[HSE06+D3(BJ)] InGaPSb(11-20) (R3m), 8.5 Å thick: calculated band gap = 1.6 eV
[HSE06+D3(BJ)-ATM] Ga2PSb (Pmc2_1): calculated band gap = 0.8 eV
[HSE06] magnesium cadmium zinc sulfide MgCdZn2S4 (Cm), (010) surface plane, 5.9 Å thick: calculated band gap = 3.7 eV
[rev-vdW-DF2] scandium aluminum nitride ScAlN2 (Cm), (010) surface plane, 15.4 Å thick: calculated band gap = 1.9 eV
[HSE06@PBE] gallium aluminum phosphide Ga3Al2P5 (Cm), (010) surface plane, 3.8 Å thick: calculated band gap = 2.8 eV
[LDA] potassium sodium scandium fluoride K2NaScF6 (P4/mmm): calculated band gap = 5.1 eV
[RPBE] Ga4As3P (P-43m): calculated band gap = 0.6 eV [experiment: Ga4As3P (alloy, F-43m): band gap = 1.72 eV (film, photoluminescence)]
[HSE06@PBE] alpha-germanium selenide, 2D sheet, 1-layer slab: calculated band gap = 1.6 eV [experiment: GeSe (Pnma): band gap = 1.26 eV (nanostructure, 4 layers, diffuse reflectance)]
[r2SCAN+rVV10] AlBNP (P-6m2): calculated band gap = 0.3 eV
[HSE06] GST124 (R3m) (remark: doubtful: the step to a band edge, which was taken from another method's bands, may not hold here): calculated band gap = 0.3 eV
[PBE] zinc cadmium sulfide Zn2CdS3 (Cmc2_1): calculated band gap = 1.7 eV
[HSE06] magnesium zinc cadmium sulfide Mg3Zn2Cd3S8 (Pm): calculated band gap = 3.2 eV
[PBE0] scandium gallium nitride ScGaN2 (P2/m): calculated band gap = 3.2 eV
[PBEsol] Mg2SnSiN4 (I-4): calculated band gap = 2.1 eV
[HSE06@PBE] tungsten molybdenum sulfide W2MoS6 (Cm): calculated band gap = 1.3 eV
[SCAN] calcium aluminum silicide CaAl2Si2, slab model of the (11-20) surface, thickness ~8 Å, Y replacing the outermost Ca atoms: calculated band gap = 0.0 eV